DFT results

We ran r2SCAN on Y5Sn3 (101) in I4/mcm (film 13.5 angstroms in thickness) and found that its N(E) within ~0.2 eV of E_F is 0.976 states/eV per atom.

When TiIrPt (10-10) in P63/mmc (film 11.3 angstroms in thickness) is calculated with vdW-DF3-opt2 (remark: doubtful: it includes the strain energy of another functional's geometry), the surface energy is 2.29 J/m^2.

We ran PBEsol on a zinc substitutional on gallium (Zn(Ga)) in CuCd2GaS4 in Cm (1/4 substitution) and found that its substitution energy is 0.16 eV.

We ran PBEsol on a copper substitutional on indium (Cu(In)) in AISe in R-3m (1/7 substitution) and found that its substitution energy is 1.52 eV.

When a lithium substitutional on magnesium (Li(Mg)) (4-fold site) in dimagnesium germanide in P31m (1/18 substitution) is calculated with PBEsol, the substitution energy is -0.20 eV.

We ran r2SCAN+rVV10 on Mn3WO6 in R3 and found that its maximum site-projected spin moment is 4.247 μ_B. In experiments on it, the ordered moment is 4.2 μB (Ni3TeO6-type, for Mn, 5 K, neutron powder diffraction).

We ran r2SCAN on NiCu2 in P-3m1 and found that its computed band-gap energy is 0.00 eV.

We ran r2SCAN on IrRh3 in I4/mmm and found that its V/N is 13.8 Å^3/atom.